Simulation summary

monoclinic C5H6O2 (space group #14), at 1.5 gigapascals; B1WC; computed lowest direct band-gap energy E_dir: 3.914 eV
triclinic C10H10O4S2 (space group #2), at 2 gigapascals; HSE06+D3; computed lowest direct band-gap energy E_dir: 4.002 eV; mh* (harmonic average over directions): 1.342 m_0
orthorhombic SnF3Br (space group #59); r²SCANh; computed lowest direct band-gap energy E_dir: 3.393 eV
chalcopyrite ZnSiAs2, biaxially strained by -1.2% in the (110) plane; evGW0@r²SCAN; computed lowest direct band-gap energy E_dir: 1.640 eV; vs experiment: unstrained ZnSiAs2 (I-42d): smallest direct gap 2.13 eV (300 K, A transition, electroreflectance)
Sn2TiO4 (space group P42/mbc), -1.5% uniaxial strain along [110]; mBEEF; computed lowest direct band-gap energy E_dir: 1.280 eV; vs experiment: Sn2TiO4 (P42/mbc): optical gap 1.5 eV (roughly, the onset of the photovoltage, at an unstated temperature, by surface photovoltage spectroscopy, on a powder)
trigonal Mo2S2SeTe (space group #156), biaxially strained by -3% in the (0001) plane; GW (G₀W₀@PBE); computed lowest direct band-gap energy E_dir: 1.593 eV
cubic Sr3ZnO4 (space group #221); DFT-HSE06; computed lowest direct band-gap energy E_dir: 1.332 eV; mh* (harmonic average over directions): 0.924 m_0
C5H10N2O6 (space group P21), at 6 GPa; HSE06+D3(BJ); computed lowest direct band-gap energy E_dir: 6.543 eV
rhombohedral YIn5AlN7 (space group #160), biaxially strained by +2% in the (0001) plane; DFT-HSE06; computed lowest direct band-gap energy E_dir: 1.556 eV
orthorhombic BiN2F5 (space group #71), at the lattice parameters of SbN2F5; evGW@r²SCAN; computed lowest direct band-gap energy E_dir: 8.336 eV
trigonal KNaCu2TeSe (space group #164), +3.6% shear, axes [11-20] and [1-100]; DFT-HSE06; computed lowest direct band-gap energy E_dir: 0.730 eV
trigonal ZrTiSnS6 (space group #156); r²SCAN0; computed lowest direct band-gap energy E_dir: 2.304 eV
cubic Ca2ScTaO6 (space group #225), at the lattice parameters of Ca2ScBiO6; DFT-r2SCAN (remark: doubtful: two programs disagree under PBEsol); computed lowest direct band-gap energy E_dir: 3.600 eV
cubic CSe2 (space group #205), at 0.5 gigapascals; evGW0@PBEsol; computed lowest direct band-gap energy E_dir: 4.345 eV
In3Ga3S2Te4 (space group Cm); HSE06+D3(BJ); computed lowest direct band-gap energy E_dir: 1.516 eV
monoclinic Li2SnGeTe4 (space group #8); PBE0; computed lowest direct band-gap energy E_dir: 1.859 eV